boron nitride (BN), isolated sheet, +0.8% equibiaxial in-plane strain by Tersoff (force field) (remark: without LO-TO splitting) -> highest-frequency Γ mode without LO–TO splitting 1616 1/cm
tetragonal O6 Pb1 Sr1 Zr2 (I$\bar{4}$2m, No. 121), -1.5% (001) biaxial strain by MACE-MPA-0 (machine-learned potential) (remark: without LO-TO splitting) -> highest-frequency Γ mode without LO–TO splitting 772 1/cm
c-silicon by DFT (PBE) (remark: without LO-TO splitting) -> highest-frequency Γ mode without LO–TO splitting 500 1/cm [experiment: highest zone-centre phonon = 520.2 cm⁻¹ (diamond, single crystal, 298 K, Raman scattering)]
hexagonal ordered Si$_{0.5}$Ge$_{0.5}$ (P$\bar{6}$m2, No. 187) by GFN1-xTB (tight binding) (remark: without LO-TO splitting) -> highest-frequency Γ mode without LO–TO splitting 435 1/cm [experiment: Si0.5Ge0.5 (diamond-type random alloy, Fd-3m): highest zone-centre phonon = 490 cm⁻¹ (film, 300 K, Raman scattering)]
spinel magnesium thioaluminate by PET-MAD-S 1.6 (machine-learned potential) (remark: without LO-TO splitting) -> highest-frequency Γ mode without LO–TO splitting 428 1/cm
orthorhombic Fe1 I1 P1 (Pmn2$_{1}$, No. 31) by DFT (PBEsol) (remark: without LO-TO splitting) -> highest-frequency Γ mode without LO–TO splitting 393 1/cm
tetragonal ordered In$_{0.5}$Ga$_{0.5}$N (P$\bar{4}$m2, No. 115) by PET-OMAD-S (machine-learned potential) (remark: without LO-TO splitting) -> highest-frequency Γ mode without LO–TO splitting 607 1/cm
tetragonal Cu1 O2 Sn1 (P4mm, No. 99) by DFT (LDA) (remark: without LO-TO splitting) -> highest-frequency Γ mode without LO–TO splitting 561 1/cm
tetragonal ordered Ge$_{0.75}$Si$_{0.25}$ (P$\bar{4}$m2, No. 115) by GFN1-xTB (tight binding) (remark: without LO-TO splitting) -> highest-frequency Γ mode without LO–TO splitting 319 1/cm
orthorhombic Ge3 Ni3 Ta1 Ti2 (Amm2, No. 38) by PET-OMat-S (machine-learned potential) (remark: without LO-TO splitting) -> highest-frequency Γ mode without LO–TO splitting 299 1/cm
rhombohedral ordered Cd$_{0.5}$Zn$_{0.5}$O (R3m, No. 160), 2 GPa by DFT (PBEsol) (remark: without LO-TO splitting) -> highest-frequency Γ mode without LO–TO splitting 554 1/cm
HfPdSi (Pnma), at 5 GPa by PET-MAD-S 1.6+D3(BJ) (machine-learned potential) (remark: without LO-TO splitting) -> highest-frequency Γ mode without LO–TO splitting 388 1/cm
rhombohedral Sb (R-3m) by DFT (r2SCAN) (remark: without LO-TO splitting) -> highest-frequency Γ mode without LO–TO splitting 157 1/cm [experiment: highest zone-centre phonon = 155.8 cm⁻¹ (single crystal, 7 K, femtosecond pump-probe reflectivity)]
rhombohedral ordered InTe$_{0.5}$Se$_{0.5}$ (R3m, No. 160) by PET-OMat-S+D3(BJ) (machine-learned potential) (remark: without LO-TO splitting) -> highest-frequency Γ mode without LO–TO splitting 208 1/cm
tungsten diselenide (WSe$_{2}$), isolated sheet, +4% equibiaxial in-plane strain by SevenNet-l3i5 (machine-learned potential) (remark: without LO-TO splitting) -> highest-frequency Γ mode without LO–TO splitting 281 1/cm
D022 TaAl3 (I4/mmm) by DFT (PBEsol) (remark: without LO-TO splitting) -> highest-frequency Γ mode without LO–TO splitting 361 1/cm
rhombohedral F6 Ni1 W1 (R$\bar{3}$, No. 148) by PET-OMat-S (machine-learned potential) (remark: without LO-TO splitting) -> highest-frequency Γ mode without LO–TO splitting 624 1/cm
rhombohedral Al1 N5 Sc3 Y1 (R3m, No. 160) by DFT (PBE) (remark: without LO-TO splitting) -> highest-frequency Γ mode without LO–TO splitting 653 1/cm
Na2Ta2P3Cl3 (Amm2) by PET-OMat-S (machine-learned potential) (remark: without LO-TO splitting) -> highest-frequency Γ mode without LO–TO splitting 345 1/cm
C (Fd-3m) by vdW-DF-cx (remark: without LO-TO splitting) -> highest-frequency Γ mode without LO–TO splitting 1298 1/cm [experiment: highest zone-centre phonon = 1332 cm⁻¹ (diamond, single crystal, Raman)]
trigonal Al1 Ga1 In1 N3 (P3m1, No. 156) by PET-OMat-S (machine-learned potential) (remark: without LO-TO splitting) -> highest-frequency Γ mode without LO–TO splitting 749 1/cm
tetragonal Cu2 In1 Se4 Tl1 (I$\bar{4}$, No. 82) by PET-OMAD-S (machine-learned potential) (remark: without LO-TO splitting) -> highest-frequency Γ mode without LO–TO splitting 201 1/cm
orthorhombic hafnium silicate (HfSiO$_{4}$) (Cmmm, No. 65) by DFT (PBE) (remark: without LO-TO splitting) -> highest-frequency Γ mode without LO–TO splitting 829 1/cm [experiment: HfSiO4 (I41/amd): highest zone-centre phonon = 1022 cm⁻¹ (powder, Raman spectroscopy)]
altaite (lead telluride), ε_[001] = +1.2%, uniaxial by DFT (PBE) (remark: without LO-TO splitting) -> highest-frequency Γ mode without LO–TO splitting 41 1/cm [experiment: unstrained PbTe (Fm-3m): highest zone-centre phonon = 31.69 cm⁻¹ (300 K, zone-centre TO phonon)]